{"formula": "Ga2 S1 Te2", "sg": "Imm2", "xc": "HSE06", "volume [Å³/atom]": 29}
{"formula": "Ge1 O1 Rb1", "sg": "I4/mmm", "xc": "PBEsol", "volume [Å³/atom]": 26}
{"formula": "Mn2 Nb1 W1", "sg": "Pm-3m", "xc": "MACE-MPA-0 (machine-learned potential)", "volume [Å³/atom]": 14}
{"formula": "C18H12N4", "sg": "P-1", "case": "at 1 gigapascals", "xc": "r2SCAN+D3(BJ)-ATM", "volume [Å³/atom]": 10, "experiment": "C18H12N4 (P-1) at ambient pressure: volume 11.19 Å³/atom (295 K, diffraction)"}
{"formula": "Ag7Cd", "sg": "Fm-3m", "xc": "PBEsol", "volume [Å³/atom]": 17}
{"formula": "Fe2 Si2 Th1", "sg": "I4/mmm", "case": "ε_[100] = -2.4%, uniaxial", "xc": "PET-OMat-S (machine-learned potential)", "volume [Å³/atom]": 16}
{"formula": "C1 Se2", "sg": "P4_2/mnm", "xc": "optB86b-vdW", "volume [Å³/atom]": 30}
{"formula": "Mg5BeNiSe8", "sg": "Immm", "xc": "PBEsol", "volume [Å³/atom]": 20}
{"formula": "Al3BAs3Sb", "sg": "Amm2", "xc": "PBEsol", "volume [Å³/atom]": 22}
{"formula": "Hf2 Sn1", "sg": "I4/mmm", "xc": "r2SCAN+SOC", "volume [Å³/atom]": 22}
{"formula": "chalcopyrite AgInS2", "sg": "I-42d", "case": "ε_[110] = -0.5%, uniaxial", "xc": "PBEsol", "volume [Å³/atom]": 24, "experiment": "unstrained AgInS2 (I-42d): volume 24.16 Å³/atom (diffraction)"}
{"formula": "CsBi2", "sg": "Fd-3m", "xc": "PBEsol", "volume [Å³/atom]": 37}